With PBEsol, we obtain for K4ZnAsP (space group R3m) (-1.5% uniaxial strain along [11-20]) a mean electron effective mass of 0.25 m_e.

With PBE, we obtain for monoclinic Ru2NbVN4 (space group Cm, monoclinic) (under biaxial strain of +1.2% in the (001) plane) a longest distance from Ru to its first shell of neighbours of 2.353 Å and a strain normal to the (001) plane of -1.129 %.

Calculations on a 2D slab of SnAsSe with r2SCAN yield an electron affinity of 4.0 eV.

With PBEsol, we obtain for GaPO4 (space group I-4) a bulk modulus of 24 GPa.

With PBEsol, we obtain for rhombohedral Pb3ZnS4 (space group R-3m, rhombohedral) a volume of 23 Å³/atom.

Calculations on RbCdSb (space group P4/nmm) with PBEsol yield a volume of 33 Å³/atom.

Calculations on tetragonal PtRhAl4 (space group P4/mmm, tetragonal) (uniaxially strained by +4.5% along [100]) with PET-MAD-S 1.6 (machine-learned potential) yield an energy relative to the unstrained cell of 23.22 meV/atom and a uniaxial stress, positive in tension of 9.489 GPa.

With PBEsol, we obtain for monoclinic BaPbTi2O6 (space group Pm, monoclinic) (under biaxial strain of -0.5% in the (001) plane) a hole mass (harmonic mean over directions) of 0.605 m_e, an energy relative to the unstrained cell of 0.673 meV/atom and a mean in-plane stress, positive in tension of -1.458 GPa.

Calculations on MnP-type palladium monogermanide (space group Pnma, orthorhombic) (uniaxially strained by -2.25% along [001]) with PBE yield a volume of 17 Å³/atom. In the lab, unstrained PdGe (Pnma) shows a volume of 15.75 Å³/atom (diffraction).

Calculations on hexagonal AlBAs2 (space group P-6m2, hexagonal) with r²SCAN+D3(BJ) (remark: doubtful: so small a gap may close between the k-points) yield a calculated band gap of 0.1 eV.

With rev-vdW-DF2, we obtain for monoclinic AuTlI4 (space group P2_1/c, monoclinic) (under biaxial strain of +0.5% in the (001) plane) a volume of 40 Å³/atom.

With RPBE, we obtain for Ca3SSe2 (space group P-6m2) (P-6m2 order with 19% unlike pairs) a calculated band gap of 2.1 eV.

Calculations on rhombohedral Au4C3 (space group R-3m, rhombohedral) (under 5 GPa) with PBEsol yield a lattice constant a of 3.157 Å, a lattice constant c of 33.16 Å, a density of 14.34 g/cm³, a mean distance to the nearest neighbour of 2.079 Å, a shortest distance from Au to its first shell of neighbours of 2.030 Å and a longest distance from Au to its first shell of neighbours of 2.250 Å.

Calculations on trigonal Sn2GeSe3 (space group P-3m1, trigonal) (under biaxial strain of -3% in the (10-10) plane) with r²SCAN+rVV10 yield a calculated band gap of 0.0 eV.

With r²SCAN+D3(BJ), we obtain for antifluorite sodium oxide ([001]–[110] shear strain: +3%) a mean electron effective mass of 0.37 m_e.

Calculations on VRuSi (space group F-43m) with r²SCAN+rVV10 yield a calculated band gap of 0.0 eV.